SbI (Pnma)
functional: vdW-DF-cx
average volume per atom: 37.5 Å3/atom

In₅LuP₆S₂₄ (P4̄), ISPIN = 1
functional: r2SCAN+rVV10
average volume per atom: 24.2 Å3/atom

ScTeCl (C2/m)
functional: r2SCAN+rVV10
average volume per atom: 29.1 Å3/atom

Bi₅Pd₄Cs (P6̄m2)
functional: r2SCAN+rVV10
average volume per atom: 26.8 Å3/atom

Au₂BaSb₂ (P2₁/m)
functional: r2SCAN+rVV10
average volume per atom: 26.3 Å3/atom

SbF3 (P21/m)
functional: r2SCAN+rVV10
average volume per atom: 15.2 Å3/atom
expt.: SbF3 (Ama2): volume 16.76 Å³/atom (diffraction)

CaRbBr₃ (Pm3̄m)
functional: r2SCAN+rVV10
average volume per atom: 35.7 Å3/atom

Sc₂ON (P4/mmm)
functional: DFT-r2SCAN
average volume per atom: 11.1 Å3/atom

Lu2IrH2 (I4/mmm)
functional: r2SCAN+rVV10
average volume per atom: 13.5 Å3/atom

CdAg₂GeS₄ (Pna2₁)
functional: r2SCAN+rVV10
average volume per atom: 22.7 Å3/atom

Y₅CaAs₄ (P3̄m1)
functional: DFT-r2SCAN
average volume per atom: 28.3 Å3/atom

AlGeSe (R-3m)
functional: r2SCAN+rVV10
average volume per atom: 24.2 Å3/atom

RhGeSi₂As₃ (P1)
functional: r2SCAN+rVV10
average volume per atom: 18.8 Å3/atom

NiAs-type BaO (P63/mmc)
functional: DFT-r2SCAN
average volume per atom: 21.1 Å3/atom

BaB₂O₃F₂ (P31m)
functional: DFT-r2SCAN
average volume per atom: 10.9 Å3/atom

NaSbTeO₆ (Pnn2)
functional: DFT-r2SCAN
average volume per atom: 12.7 Å3/atom